DFT results

r²SCAN predicts that Sc3Pd12Ga (P4/mmm, tetragonal) has a computed energy gap of 0.00 eV.
HSE06 gives sodium trisulfide (Na2S3) (C2/c, monoclinic) a computed energy gap of 2.11 eV.
r2SCAN+U gives strontium ferrate(IV) (SrFeO3) (C2/m, monoclinic) a computed energy gap of 2.69 eV. As measured, SrFeO3 (Pm-3m) has a band gap of 0.0 eV (film, ellipsometry).
HSE06 predicts that KNpF5 (C2/c) has a computed energy gap of 4.10 eV.
HSE06 gives CsRbBeBr4 (P2_1/m, monoclinic) a computed energy gap of 5.86 eV.
HSE06 predicts that Ce2UNpN6 (P2_1/c, monoclinic) has a computed energy gap of 1.04 eV.
HSE06 predicts that CaRhN (P42/mmc) has a computed energy gap of 0.00 eV.
r²SCAN gives Pr2MoTe4O14 (P-1, triclinic) (remark: 4f levels left out) a computed energy gap of 3.59 eV.
r²SCAN predicts that TaRuBe (P-62m) has a computed energy gap of 0.00 eV.
HSE06 gives Ba2CuMgSb2F14 (P-1, triclinic) a computed energy gap of 3.85 eV.
HSE06 predicts that InAl3As4 (P-43m, cubic) has a computed energy gap of 2.18 eV.
HSE06 predicts that NiAuS2 (P6_3/mmc, hexagonal) has a computed energy gap of 0.00 eV.
r²SCAN gives MgMnCu4Al2 (I4_1/amd, tetragonal) a computed energy gap of 0.00 eV.
r²SCAN gives MgAu2Al (Fm-3m, cubic) a computed energy gap of 0.00 eV.
HSE06 gives SrAuScTe3 (Cmcm, orthorhombic) a computed energy gap of 0.92 eV.
r²SCAN gives K2SeCl2F4 (I4/mmm) a computed energy gap of 2.89 eV.
HSE06 gives Cs3SrMn2F9 (P-3m1, trigonal) a computed energy gap of 5.85 eV.
HSE06 gives CaCoSnO4 (Imma, orthorhombic) a computed energy gap of 3.16 eV.
HSE06 predicts that Cd(PF6)Cl (P1, triclinic) has a computed energy gap of 5.02 eV.
HSE06 gives CrTa2O6 (P-1, triclinic) a computed energy gap of 1.17 eV.
HSE06 gives Ag2Cr3TaS8 (P222_1, orthorhombic) a computed energy gap of 0.00 eV.
HSE06 gives scandium carbodiimide (Sc2(CN2)3) (C2/m, monoclinic) a computed energy gap of 2.90 eV.
HSE06 gives C14H10O10 (P-1) a computed energy gap of 2.75 eV.
HSE06 gives TiSn9O20 (C2/m, monoclinic) a computed energy gap of 3.27 eV.
HSE06 predicts that SrPtTe (P63/mmc) has a computed energy gap of 0.00 eV.
HSE06 gives LaCr4Am3O12 (Pm) a computed energy gap of 2.81 eV.
r2SCAN+U predicts that RbCrMoF6 (C2/c, monoclinic) has a computed energy gap of 2.24 eV.
HSE06 predicts that RbCoBr4 (I4_1/amd, tetragonal) has a computed energy gap of 2.25 eV.
HSE06 gives Pd3Bi2Sb2 (C2/m, monoclinic) a computed energy gap of 0.00 eV.
HSE06 gives C6H4Ag2N8 (Pna21) a computed energy gap of 2.84 eV.
r²SCAN gives LiTl2InF6 (Fm-3m) a computed energy gap of 4.47 eV.
GW (G₀W₀@r2SCAN) gives Ti2V2O7 (C2/m) a computed energy gap of 1.89 eV.